In the lab, PbCu2O2 (C2/c) shows a band gap of 1.7 eV (powder, optical measurement). According to revTPSS, PbCu2O2 in C2/c, #15 has a theoretical band gap of 0.4 eV.

Experiment gives CsGeI3 (R3m) a band gap of 1.63 eV. According to r2SCAN0, rhombohedral CsGeI3 (on the r2SCAN+rVV10 structure) has a theoretical band gap of 1.7 eV.

In the lab, Zn2PN3 (Cmc21) shows a band gap of 3.7 eV (powder, diffuse reflectance). According to evGW0, Zn2PN3 in Cmc21, #36 (on the r2SCAN structure) has a theoretical band gap of 4.7 eV.

Experiment gives BiOCl (P4/nmm) a band gap of 3.4 eV (matlockite (PbFCl type), approximate). At the DD-r2SCANH with spin-orbit coupling level, tetragonal BiOCl in P4/nmm (on the r2SCAN+rVV10 structure) shows a theoretical band gap of 3.8 eV.

According to HSE06, NaInTe2 in I4/mcm, #140 (on the r2SCAN+rVV10 structure) has a theoretical band gap of 1.3 eV.

As measured, AgInO2 (R-3m) has a band gap of 1.92 eV (α, delafossite). At the HSE06+D3 level, 3R-AgInO2 shows a theoretical band gap of 1.7 eV.

As measured, Cs2ZnGe3Te8 (P212121) has a band gap of 1.07 eV (orthorhombic). According to LAK, Cs2ZnGe3Te8 in P212121, #19 has a theoretical band gap of 0.9 eV.

Experimentally, SrTa2O6 (Pnma) has a band gap of 4.4 eV (orthorhombic). At the rVV10 level, α-SrTa2O6 shows a theoretical band gap of 3.3 eV.

At the HSE06 level, gamma-Ge3N4 (on the r2SCAN structure) shows a theoretical band gap of 3.4 eV.

According to HSE06, corrected for spin-orbit coupling, (NH4)6Sb4(SO4)3F12 in P3, #143 (remark: it relaxed far from the starting structure) has a theoretical band gap of 5.5 eV.

As measured, Cs2MgGe3Se8 (P212121) has a band gap of 2.04 eV (orthorhombic). According to r2SCANh, Cs2MgGe3Se8 in P212121, #19 (on the r2SCAN+rVV10 structure) has a theoretical band gap of 2.5 eV.

According to PBE0, SmBiW2O9 in Pnma, #62 (on the r2SCAN structure) (remark: 4f levels left out) has a theoretical band gap of 5.1 eV.